Compound; Space group; System; Method; Remark; Result; measured
CaPb3Ge2O8; C2; -1% uniaxial strain along [010]; HSE06; -; "longest Ca–neighbour distance in the first coordination sphere 2.483 angstrom; mean lateral strain ε_lat 0.128 %"; -
La2Cu3Sn6; I4mm; -; PET-OMat-S (machine-learned potential); -; E_form -0.42 eV atom⁻¹; -
Rb2AgLuF6; Fm-3m; -; r2SCAN; doubtful; directional harmonic mean hole mass ⟨1/mh*⟩⁻¹ 2.280 m_e; -
TlTe2; C2/m; -; HSE06; -; theoretical band-gap energy 0.00 eV; -
MgCdGe2O4; Pmm2; -; r2SCAN; -; E_form -1.44 eV atom⁻¹; -
Fe2TlTe3; Cmcm; spins up-down-up-down; r2SCAN; -; net magnetization 0.00 μB per atom; -
Ta3Nb2VAs3P3; C2; -; r2SCAN; -; E_form -0.81 eV atom⁻¹; -
MgSc2O; R-3m; -; PBEsol; -; "elastic stiffness c13 37.62 GPa; elastic stiffness c33 150.4 GPa; elastic stiffness c44 30.08 GPa; polycrystalline Poisson's ratio ν (Hill average) 0.278; vL (polycrystal) 6.530 km s⁻¹; isotropic aggregate VS 3.622 km s⁻¹"; -
Y3TiCo8; R3m; -; LDA; -; "electronic density of states near the Fermi level (within about 0.4 eV) 1.441 states/eV per atom; largest atomic spin magnetic moment 0.005 μB"; -
Sc2Rh4CdAl; P4/mmm; -; MACE-MPA-0 (machine-learned potential); -; average volume per atom 15.9 A^3/atom; -
Al5PAs3Sb; Imm2; on the lattice of Ga5PAs3Sb; HSE06; -; theoretical minimum direct energy gap 1.781 eV; -
C15 ScCo2; -; -; LDA; -; net magnetization 0.00 μB per atom; -
ZrAgAl; P-62m; -; r2SCAN; -; "elastic stiffness c33 174.6 GPa; elastic stiffness c44 76.55 GPa; polycrystalline Poisson's ratio ν (Hill average) 0.292; vL (polycrystal) 5.465 km s⁻¹; isotropic aggregate VS 2.962 km s⁻¹; Debye temperature from elastic constants 370.7 K"; -
Cs6RbKAu4P4; Cm; -; PBEsol; -; directional harmonic mean hole mass ⟨1/mh*⟩⁻¹ 1.085 m_e; -
ScBiO4; Cmmm; -; SCAN; -; E_form -2.13 eV atom⁻¹; -
Mg2AgO6Br; R3; on the lattice of Mg2AgO6I; EV93; -; "reflectance at 589 nm 25.75 %; real part of the complex refractive index at 589 nm 2.537; imaginary refractive index (589 nm) 1.075; real part of the complex refractive index at 193 nm 1.002; imaginary refractive index (193 nm) 1.608"; -
CuFe2IO6; R3; -; r2SCAN; not the ground state; net magnetization 1.00 μB per atom; -
BiAsTe3; C2/m; -; B3PW91; -; theoretical minimum direct energy gap 0.887 eV; -
LaRuIrAsP; C222; -; PET-MAD-S 1.6 (machine-learned potential); -; E_form -1.00 eV atom⁻¹; -
Ba2SrPbS4; P2/m; on the lattice of Ba2SrCaS4; PBEsol; -; "G_VRH 29.24 GPa; E_VRH 75.17 GPa; polycrystalline Poisson's ratio ν (Hill average) 0.285; vL (polycrystal) 4.340 km s⁻¹; isotropic aggregate VS 2.379 km s⁻¹"; -
CoWP2; P6_3/mmc; -; r2SCAN; -; electronic density of states near the Fermi level (within about 0.2 eV) 0.463 states/eV per atom; -
SrOsFeSe6; P-31m; -; PBEsol; not the ground state; "calculated density 6.798 g/cm3; average nearest-neighbour interatomic distance 2.488 angstrom; unit-cell parameter a 6.547 angstrom; cell length c 10.63 angstrom; mean Se-site bond distance (CN = 2) 2.417 angstrom"; -
NbRuCoGa; F-43m; -; PBEsol; -; K0 231 GPa; -
TiTaRu2Al4; P4mm; -; LDA (VWN); -; electronic density of states near the Fermi level (within about 0.2 eV) 0.690 states/eV per atom; -
Mn5Fe2Ni7; P4/mmm; -; PBEsol; -; "electronic density of states near the Fermi level (within about 0.4 eV) 0.941 states/eV per atom; spin polarization around the Fermi energy -45.83 %; largest atomic spin magnetic moment 3.442 μB"; -
RbGdTe2; R-3m; -; PET-OMat-S (machine-learned potential); -; average volume per atom 39.0 A^3/atom; -
AgPbTeF; P4/nmm; -; PBEsol; -; K0 60 GPa; -
Mn2PtAl3; Pmmm; spins 90° spiral; PBEsol; -; average volume per atom 13.0 A^3/atom; -
Cs4NiO4; C2/m; -; SCAN+rVV10; -; net magnetization 0.22 μB per atom; -
YPd2Al3; P6/mmm; -; PBEsol; -; "elastic stiffness c33 257.6 GPa; elastic stiffness c44 71.77 GPa; polycrystalline Poisson's ratio ν (Hill average) 0.262; vL (polycrystal) 5.938 km s⁻¹; isotropic aggregate VS 3.373 km s⁻¹; Debye temperature from elastic constants 432.6 K"; -
dimercury diiodide; I4/mmm; -2% biaxial strain in the (001) plane; HSE06+D3; -; average volume per atom 35.9 A^3/atom; unstrained HgI (I4/mmm): volume 35.39 Å³/atom (diffraction)
AgCu2Cl4; P-42m; -; PET-MAD-S 1.6 (machine-learned potential); -; K0 22 GPa; -